BaMnAu₂ (P4/mmm); r²SCAN; net magnetic moment μ 1.11 μ_B/atom
alpha-LiAlO2 (R-3m), -1.2% biaxial strain in the (0001) plane; PBEsol; cell parameter a 2.770 Å; unit-cell edge length c 14.23 Å; ρ 3.474 g/cm^3; mean NN distance 1.948 Å; minimum first-shell distance around Li 2.087 Å; distance from lithium to the furthest atom in its first coordination sphere 2.087 Å [experimental value: unstrained LiAlO2 (R-3m): a = 2.799, c = 14.18 Å; unstrained LiAlO2 (α, R-3m): density 3.4 g/cm³ (theoretical density)]
AlBNP (P3m1); LDA (remark: doubtful: it includes the strain energy of another functional's geometry); formation energy per atom -0.19 eV/atom
ordered Ga₀.₇₅Al₀.₂₅As₀.₇₅Sb₀.₂₅ (P3m1); PBEsol; formation energy per atom -0.23 eV/atom
Bi₃SbTe₆, two-dimensional structure, uniaxial Δa/a_0 = +0.5%, with a the shortest lattice vector; rev-vdW-DF2 (remark: doubtful); VBM depth below vacuum 5.42 eV
Pb7CaZr8O24 (Pm-3m); PBE; conduction-band effective mass 0.34 m_0
ZnGeO₂ (Cmc2₁); rev-vdW-DF2; formation energy per atom -1.32 eV/atom
Hf₂Au (I4/mmm), ε_biax = -1.5% in the (001) plane; PBEsol; out-of-plane strain normal to (001) 1.971 %